double perovskite CoIrLa2O6 was studied in r²SCAN+U, where its average spin moment per Co atom including induced moments equals 3 μB and its average spin moment per Ir atom including induced moments equals 1 μB.

Within r2SCAN meta-GGA, SrC2 (Immm) is found to have a mean atomic volume of 19.6 Å^3/atom. In the lab, SrC2 (I4/mmm) shows a volume of 19.09 Å³/atom (diffraction).